First-principles data

Within PET-OMAD-S (machine-learned potential), SiGe in R-3m is found to have an atomic volume of 21.2 Å³/atom.

Sn2SSe in P4/mmm (+0.8% uniaxial strain along [100]) was studied in DFT (PBE), where its unit-cell parameter c equals 5.956 angstrom, its ρ$_{calc}$ equals 5.459 g cm⁻³, its mean nearest-neighbour distance equals 2.978 angstrom, its shortest Sn–neighbor distance in the first coordination shell equals 2.978 angstrom, its largest Sn–ligand distance in the first coordination shell equals 2.983 angstrom and its mean lateral strain ε$_{lat}$ equals -0.237 %.

Hf2Ti3C5 in R-3m (-1% biaxial strain in the (0001) plane) was studied in DFT (PBE), where its unit-cell parameter a equals 3.135 angstrom, its unit-cell parameter c equals 38.77 angstrom, its ρ$_{calc}$ equals 8.466 g cm⁻³, its mean nearest-neighbour distance equals 2.216 angstrom, its shortest C–neighbor distance in the first coordination shell equals 2.192 angstrom and its largest C–ligand distance in the first coordination shell equals 2.273 angstrom.

MnCo6Pt in P4/mmm (+1.5% biaxial strain in the (100) plane) was studied in DFT-LDA (remark: doubtful: the average over energy may be far from the value at the Fermi level itself, and can even change the other way), where its density of states within about 0.2 eV of the Fermi energy equals 1.706 states/eV per atom and its DOS spin polarization near E$_F$ equals -7.53 %.

rhombohedral As1 Ga5 P4 in No. 160 was studied in DFT (PBEsol), where its unit-cell parameter a equals 3.879 angstrom, its unit-cell parameter c equals 47.51 angstrom, its ρ$_{calc}$ equals 4.404 g cm⁻³, its mean nearest-neighbour distance equals 2.364 angstrom, its shortest As–neighbor distance in the first coordination shell equals 2.405 angstrom and its largest As–ligand distance in the first coordination shell equals 2.444 angstrom.

monoclinic Al1 In5 P6 in No. 6 was studied in HSE06@PBE, where its calculated lowest direct bandgap equals 1.435 eV.

Ge3N4 in I-43d was studied in SevenNet-0+D3(BJ) (machine-learned potential) (remark: without LO-TO splitting), where its top zone-centre optical mode equals 787 cm^-1. Experimentally, Ge3N4 (Fd-3m) has a highest zone-centre phonon of 854 cm⁻¹ (polycrystal, Raman).

orthorhombic Al1 As3 Ga2 in No. 44 (+4.5% biaxial (001) strain at constant perpendicular cell length) was studied in GLLB-SC, where its directional harmonic mean hole mass ⟨1/m$_h$*⟩⁻¹ equals 0.090 m0.

monoclinic Fe2 In1 Tb2 in No. 15 was studied in DFT (PBE), where its atomic volume equals 20.8 Å³/atom.

Within HSEsol, a sheet of Mo1 O10 V2 W1 (under an in-plane biaxial strain of +1%) is found to have an ionization energy of 7.63 eV.

antiperovskite Ni$_3$InN was studied in DFT (PBEsol) (remark: doubtful), where its ρ$_{calc}$ equals 9.087 g cm⁻³.

Within DFT (PBE), Sr2ZrTiO6 in P4/mmm is found to have an atomic volume of 13.5 Å³/atom.

cubic N4 Ti1 Zr3 in No. 221 was studied in SCAN (remark: doubtful: it includes the strain energy of another functional's geometry), where its ΔH$_f$ equals -1.94 eV/atom.

Within DFT (PBEsol), monoclinic Co3 Ge2 Pd1 Si2 in No. 6 is found to have a ⟨d$_{NN}$⟩ (Co site, 10-fold coordination) of 2.533 angstrom.

Within DFT (PBEsol), tetragonal As1 W1 in No. 109 (at the lattice parameters of TaAs) is found to have a density of states within about 0.2 eV of the Fermi energy of 0.685 states/eV per atom and a mean Fermi velocity ⟨v$_F$⟩ of 3.834 10⁵ m/s.

Within DFT (PBE), ZrTiSiGe in Pmmm is found to have a density of states within about 0.2 eV of the Fermi energy of 0.531 states/eV per atom and a mean Fermi velocity ⟨v$_F$⟩ of 3.507 10⁵ m/s.